DFT results

With PBE, we obtain for Ti3Ta5C4 (P3m1) (remark: doubtful: it includes the strain energy of another functional's geometry) a formation energy of -0.56 eV per atom. Calculations on CaSn2ZnO4 (I4mm) (+1% biaxial strain in the (001) plane) with PET-OMAD-S+D3(BJ) (machine-learned potential) yield a volume of 16.6 Å³ per atom. Calculations on CoAl2 (P-3m1) with LDA yield a magnetic moment of 0.14 μB per atom. With PET-OMat-S (machine-learned potential), we obtain for PbMgSeTe (P3m1) a formation energy of -0.66 eV per atom. With LAK, we obtain for a 2D slab of Pt3GeSe4 a theoretical smallest direct gap of 0.448 eV. Calculations on CsKAgScCl6 (P4/nmm) with PBEsol yield a formation energy of -1.81 eV per atom. Calculations on Y6ScAlN8 (C2/m) (-0.5% biaxial strain in the (001) plane) with PBE (remark: doubtful: the gap is so narrow that the bands may be crossed or inverted) yield a theoretical band gap of 0.13 eV. Calculations on PbBi2SnO6 (R3) with r2SCAN yield a theoretical smallest direct gap of 2.654 eV. With LDA, we obtain for LiZn2InS4 (I-42m) (at 0.5 GPa) an electron effective mass of 0.22 electron masses. With MS2, we obtain for B2NP (R3m) (remark: doubtful: it includes the strain energy of another functional's geometry) a formation energy of -0.32 eV per atom. With HSE06, we obtain for NiPt2 (Fm-3m) a largest spin moment on one atom of 1.421 μB. With PET-OMAD-S+D3(BJ) (machine-learned potential), we obtain for Ga2AlP3 (I-4m2) (on the lattice of Ga2AlAs3) a bulk modulus of 50 GPa. With revPBE, we obtain for a 2D slab of WS2 (+3% biaxial strain in its plane) an ionization energy of 5.33 eV. With PET-OMat-S+D3(BJ) (machine-learned potential), we obtain for ordered InSe0.5S0.5 (R3m) a shear modulus (Hill average) of 14.56 GPa, a Young's modulus (Hill average) of 37.47 GPa, an elastic constant C11 of 73.74 GPa, an elastic constant C12 of 22.56 GPa, an elastic constant C13 of 13.38 GPa and an elastic constant C33 of 36.19 GPa. Calculations on BaSrTi2O6 (P4/mmm) with LDA yield a formation energy of -3.51 eV per atom. Calculations on SbBN2 (P-6m2) with rVV10 yield a volume of 13.1 Å³ per atom. With AM05, we obtain for PbSi5Ge6 (P3m1) (+3% uniaxial strain along [0001]) a density of states within about 0.4 eV of the Fermi level of 0.143 states/eV per atom. With PBEsol0, we obtain for ordered CdS0.75Se0.25 (Pmm2) (+1.6% biaxial strain in the (001) plane) a theoretical band gap of 2.16 eV. Calculations on Sr2BiTaO6 (P4/mmm) with PBE yield a formation energy of -2.31 eV per atom. With PBEsol, we obtain for a 2D slab of ordered In0.5Ga0.5S (-1% biaxial strain in its plane) a mean distance to the nearest neighbour of 2.424 Å, a height between the outermost atoms of 4.964 Å, a shortest distance from Ga to its first shell of neighbours of 2.371 Å and a longest distance from Ga to its first shell of neighbours of 2.605 Å. Calculations on RhIrO4 (Cmmm) (-2% biaxial strain in the (100) plane) with PBE yield a longest distance from Ir to its first shell of neighbours of 1.966 Å and a strain normal to the (100) plane of 1.023 %. With PBE, we obtain for Cu2In5 (I4/mmm) (at 4 GPa) a lattice constant a of 3.212 Å, a lattice constant c of 27.79 Å, a density of 8.120 g/cm³, a mean distance to the nearest neighbour of 2.927 Å, a shortest distance from In to its first shell of neighbours of 2.808 Å and a longest distance from In to its first shell of neighbours of 3.340 Å. With HSE06@PBE, we obtain for Ge2Ga2O5 (P-3m1) a theoretical smallest direct gap of 1.738 eV. With r2SCAN, we obtain for CoZnO2 (Cm) (-2.25% biaxial strain in the (001) plane) a largest spin moment on one atom of 2.490 μB. Calculations on Mg4FeAlO7 (P6_3/mmc) with PBE+U yield a volume of 11.3 Å³ per atom. Calculations on Ta5NbN6 (P-62m) with optB86b-vdW yield a density of states within about 0.4 eV of the Fermi level of 0.114 states/eV per atom. With PBE, we obtain for In4PAsSb2 (R3m) a volume of 32.2 Å³ per atom. With AM05, we obtain for zinc blende CdTe a volume of 34.7 Å³ per atom. Experiment gives CdTe (F-43m) a volume of 34.01 Å³/atom (diffraction). With PBEsol, we obtain for GePb6C (Pm) a mean distance from the Pb site to its first shell of neighbours of 3.056 Å. With GFN1-xTB (tight binding), we obtain for hcp Ru (+1% biaxial strain in the (0001) plane) a lowest optical phonon at the zone centre (negative if imaginary) of 156.2 cm⁻¹. Calculations on ordered Mg0.5Zn0.5O (P3m1) (-2% biaxial strain in the (10-10) plane) with PBE+D3 (remark: doubtful) yield a hole mass (harmonic mean over directions) of 0.767 m_e. Calculations on Al3PAsSb (P3m1) (at 2 GPa) with PET-MAD-S 1.6 (machine-learned potential) yield a volume of 23.5 Å³ per atom.